DFT results

- orthorhombic lithium borohydride: PBE0 ΔH_f -0.4 eV per atom; vs experiment: formation enthalpy = -190.8 kJ/mol, or -0.3296 eV/atom (298 K)
- Y-211 (Y211): DFT (LDA) mean atomic volume 13 Å³ per atom; vs experiment: volume = 13.66 Å³/atom (diffraction)